Calculated properties

According to r2SCAN+U, triclinic Pb8Fe3F24 in P-1 (remark: the magnetic order is undecided) has a largest site-resolved magnetic moment of 4.07 μ_B, a spontaneous magnetization of 0.14 T and an E(lowest non-FM order) − E(FM) of -26 meV per magnetic atom.
At the r2SCAN+U+rVV10 level, tetragonal LaAcNi2O5 in P4/mmm shows a largest site-resolved magnetic moment of 1.53 μ_B, a spontaneous magnetization of 0.00 T and an E(lowest non-FM order) − E(FM) of -139 meV per magnetic atom.
According to DFT (r2SCAN), rhombohedral CsMnBr2Cl2 in R-3 has a largest site-resolved magnetic moment of 3.64 μ_B, a spontaneous magnetization of 0.23 T and an E(lowest non-FM order) − E(FM) of 66 meV per magnetic atom.
At the DFT (r2SCAN) level, tetragonal CsFeO2 in I-42d shows a largest site-resolved magnetic moment of 3.48 μ_B, a spontaneous magnetization of 0.00 T and an E(lowest non-FM order) − E(FM) of -487.5 meV per magnetic atom. In the lab, CsFeO2 (Pbca) shows an ordered moment of 3.9 μB (for Fe, neutron powder diffraction).
At the r2SCAN+U level, monoclinic MnFe2TcO6 in Pc shows a largest site-resolved magnetic moment of 3.99 μ_B and a spontaneous magnetization of 0.00 T.
According to DFT (r2SCAN), Li2TiVO4 in I-4m2 has a largest site-resolved magnetic moment of 1.69 μ_B, a spontaneous magnetization of 0.00 T, an absolute value of the spin polarization at EF of 0.0 % and an E(lowest non-FM order) − E(FM) of -152 meV per magnetic atom.
According to r2SCAN+U, orthorhombic MnFeSiO4 in Cmc21 (remark: the magnetic order is undecided) has a largest site-resolved magnetic moment of 4.21 μ_B, a spontaneous magnetization of 0.62 T and an E(lowest non-FM order) − E(FM) of -14 meV per magnetic atom.
At the r2SCAN+U level, Na2Cr2TiO6 in Cm shows a largest site-resolved magnetic moment of 2.38 μ_B, a spontaneous magnetization of 0.00 T and an E(lowest non-FM order) − E(FM) of -19 meV per magnetic atom.